Calculated properties

SevenNet-l3i5+D3(BJ) (machine-learned potential) predicts that Cd3Be3SSe5 (#156) has a volume per atom of 21.8 Å³/atom.
PBEsol predicts that MnFePd2 (#119) has a volume per atom of 13.5 Å³/atom.
PET-OMAD-S+D3(BJ) (machine-learned potential) gives InGaSeTe (#160) (under biaxial strain of +1.5% in the (0001) plane) a volume per atom of 27.9 Å³/atom.
Measurements on Mn2P (P-62m) find a volume of 12.26 Å³/atom (diffraction). AM05 gives dimanganese phosphide (#189) (ferromagnetically ordered) a volume per atom of 11.1 Å³/atom.
CHGNet 0.3.0 (machine-learned potential) gives PbZnTe2 (#140) (under 8 GPa pressure) a volume per atom of 25.5 Å³/atom.
In the lab, CuO (C2/c) at ambient pressure shows a volume of 10.13 Å³/atom (diffraction). PBE+D3(BJ) predicts that CuO (P63/mmc) (at 3 GPa) has a volume per atom of 11.8 Å³/atom.
PBE predicts that Pb2NbZrO6 (P4/mmm) (-1.5% biaxial strain in the (001) plane) has a volume per atom of 13.9 Å³/atom.
GFN1-xTB (tight binding) predicts that In3Ga2AlN6 (P3m1) has a volume per atom of 14.9 Å³/atom.
SevenNet-l3i5 (machine-learned potential) predicts that SrAl2ZrO6 (#155) has a volume per atom of 10.5 Å³/atom.
PBE+U gives TlNiAsO4 (C2/c) a volume per atom of 16.5 Å³/atom.
MACE-MPA-0 (machine-learned potential) gives CuPtS2 (#164) a volume per atom of 16.0 Å³/atom.
WC gives Ni3Ag3Sn2 (#6) (under biaxial strain of +2.4% in the (001) plane) a volume per atom of 16.0 Å³/atom.
PBEsol gives V6CoNi (#200) (uniaxially strained by +3% along [001]) a volume per atom of 12.4 Å³/atom.
PBEsol predicts that SrTiNi2Zn (Amm2) (+2% biaxial strain in the (001) plane) has a volume per atom of 18.0 Å³/atom.
In experiments on CdCl2 (R-3m), the volume is 24.94 Å³/atom (diffraction). r2SCAN+D3(BJ)-ATM gives cadmium(II) chloride (#166) a volume per atom of 25.0 Å³/atom.
PBE predicts that NiAu2O4 (#88) (under biaxial strain of +1% in the (001) plane) has a volume per atom of 12.4 Å³/atom.